DFT results

hybrid DFT (HSE06) predicts that LaY3 in P-6m2 has a volume of 35.1 Å³/atom.
GFN1-xTB (tight binding) predicts that SnSi8C in R3m has a volume of 20.5 Å³/atom.
r2SCAN+SOC gives BaNi2P2 in I4/mmm (pressure: 1.5 GPa) a volume of 18.0 Å³/atom.
r2SCAN-L predicts that NiAgIn4 in P4/mmm has a volume of 22.2 Å³/atom.
rev-vdW-DF2 predicts that HfWB2 in Amm2 has a volume of 11.4 Å³/atom.
DFT-PBEsol gives CaWO4 in I41/a (-0.75% biaxial strain in the (001) plane) a volume of 12.7 Å³/atom. Experimentally, unstrained CaWO4 (I41/a) has a volume of 13.03 Å³/atom (diffraction).
DFT-PBEsol predicts that Ba2TaNbO6 in Fm-3m has a volume of 13.5 Å³/atom.
hybrid DFT (HSE06) predicts that Pd4Mg3Al in I4/mmm has a volume of 15.4 Å³/atom.
DFT (LDA) gives VCoSi in F-43m ((001) in-plane biaxial strain of +1.6%) a volume of 12.8 Å³/atom. Measurements on unstrained VCoSi (Pnma) find a volume of 12.23 Å³/atom (293 K, diffraction).
optB86b-vdW gives CaZn2PI3 in Pm a volume of 32.1 Å³/atom.
r2SCAN+D3(BJ) predicts that RbKTl2S2 in Pm has a volume of 32.2 Å³/atom.
DFT (r2SCAN) predicts that Ti3In in I4/mmm (-1% strain applied along the [001] axis) has a volume of 17.9 Å³/atom.